Calculated properties

Task: estimate the MS-PBEl result for In2BiS4 (Imma, no. 74) (+4.5% [010] uniaxial strain) (remark: doubtful: the average over energy may be far from the value at the Fermi level itself, and can even change the other way).
Answer: electronic density of states near the Fermi level (within about 0.4 eV) 0.252 states/eV per atom

Q: What does DFT-PBEsol give for RbZn2Cl5 (C2, no. 5) (remark: without LO-TO splitting)?
A: The highest Γ-point phonon frequency is 344 cm^-1.

Q: What does r2SCAN0+SOC give for KZnP (P-6m2, no. 187)?
A: The calculated E_g^dir is 2.495 eV.

Task: estimate the DFT-HSE06 result for CsNa2P (R-3m, no. 166) (using the CsNa2As cell parameters).
Answer: calculated E_g^dir 0.785 eV and harmonic mean of the directional hole effective masses 0.396 mₑ

Task: estimate the DFT-HSE06 result for ZrNb3O6 (R-3, no. 148).
Answer: calculated E_g^dir 2.243 eV

Q: What does PBEsol+DMFT give for NiVO4 (C2/m, no. 12) (uniaxial ε_[010] = +3%, ε_⊥ = 0)?
A: The maximum dynamically screened moment of a d shell in the paramagnetic state is 0.863 Bohr magnetons, the largest instantaneous d-shell moment m_inst is 1.451 Bohr magnetons and the ratio of the quasiparticle effective mass to the band mass is 3.176.

Task: estimate the DFT-r2SCAN result for Pu2C3-type Y2C3 (under 4 GPa).
Answer: unit-cell parameter a 8.161 Å, volumetric mass density 5.226 g/cm^3, average distance from each atom to its closest neighbor 1.793 Å, distance from yttrium to the closest atom in its first coordination shell 2.485 Å, largest Y–ligand distance in the first coordination shell 2.793 Å and ΔV/V_0 -2.952 %
Experiment gives Y2C3 (Pu2C3 type, I-43d) a density of 5.09 g/cm³ (X-ray density; prepared at 70 kbar, 1300 C, X-ray diffraction). Experiment gives Y2C3 (Pu2C3 type, I-43d) at ambient pressure a = 8.226 Å.

Task: estimate the DFT-r2SCAN result for Ni2CuSn (Fm-3m) (+2% uniaxial strain along [110]).
Answer: electronic density of states near the Fermi level (within about 0.2 eV) 0.539 states/eV per atom, average band velocity magnitude at E_F 6.194 10⁵ m/s, energy difference ΔE with respect to the unstrained lattice 0.734 meV/atom and uniaxial stress (tension positive) 0.673 GPa

Task: estimate the DFT-PBEsol result for cubic SnTiO3 (Pm-3m, no. 221) (starting symmetry: Pmmm) (remark: doubtful).
Answer: average high-frequency dielectric constant 9.558 and long-wavelength refractive index n_∞ averaged over polarisation directions 3.092

Task: estimate the mBEEF result for D022 TaAl3.
Answer: volume 15 Å3/atom
In experiments on it, the volume is 15.75 Å³/atom (293 K, diffraction).

Task: estimate the WC result for wurtzite BeO (P6_3mc, no. 186) (+1.8% [11-20]/[1-100] shear strain).
Answer: energy difference ΔE with respect to the unstrained lattice 1.065 meV/atom and shear stress component 2.704 GPa

Q: What does GW (G0W0@r2SCAN) give for HfO2 (Pbcn, no. 60) (-0.75% [001] uniaxial strain)?
A: The calculated E_g^dir is 6.841 eV.
Experimentally, unstrained HfO2 (phase not stated) has a smallest direct gap of 5.9 eV.

Q: What does DFT-HSE06 give for Hf3Ge2 (P4/mbm) (at 5 GPa)?
A: The calculated VBM–CBM gap is 0.0 eV.
In the lab, Hf3Ge2 (P4/mbm) at ambient pressure shows a band gap of 0 eV (metallic, no gap).

Task: estimate the DFT-r2SCAN result for HfZrN2 (Pmmn, no. 59).
Answer: electronic density of states near the Fermi level (within about 0.2 eV) 0.296 states/eV per atom

Task: estimate the r2SCAN+rVV10 result for Sr2MnWO6 (P2_1/c, no. 14) (biaxially strained by +2.4% in the (100) plane) (remark: not the ground state).
Answer: calculated VBM–CBM gap 1.0 eV

Q: What does DFT-r2SCAN give for NbCr3C4 (Pm-3m) (-3% biaxial strain in the (001) plane)?
A: The calculated VBM–CBM gap is 0.0 eV.

Task: estimate the PET-OMat-S (machine-learned potential) result for MnLi2SiTe4 (I-42m, no. 121) (using the MgLi2SiTe4 cell parameters).
Answer: incompressibility 25 GPa

Task: estimate the DFT-PBEsol result for SrCoIn (Pnma, no. 62) (using the SrIrIn cell parameters).
Answer: Θ_D (elastic) 209.8 K

Task: estimate the evGW0@r2SCAN result for Al6MoO12 (R-3, no. 148).
Answer: calculated E_g^dir 4.794 eV

Q: What does rev-vdW-DF2 give for AgSc2AlO5 (P3m1, no. 156)?
A: The harmonic mean of the directional hole effective masses is 1.514 mₑ and the median energy of optical transitions is 6.285 eV.

Q: What does PET-MAD-S 1.6 (machine-learned potential) give for Pd3Zn2In (P4/mmm, no. 123)?
A: The incompressibility is 125 GPa.

Task: estimate the DFT-r2SCAN result for LiAcFeH6 (P3m1) (-1.5% uniaxial strain along [0001]) (remark: doubtful).
Answer: harmonic mean of the directional hole effective masses 7.247 mₑ

Task: estimate the DFT-r2SCAN result for Nb3W4Mo (P4/mmm, no. 123).
Answer: electronic density of states near the Fermi level (within about 0.2 eV) 0.462 states/eV per atom

Q: What does DFT-PBEsol give for Sn6Ge5Si5 (P3m1, no. 156)?
A: The E_form is 0.1 eV/atom.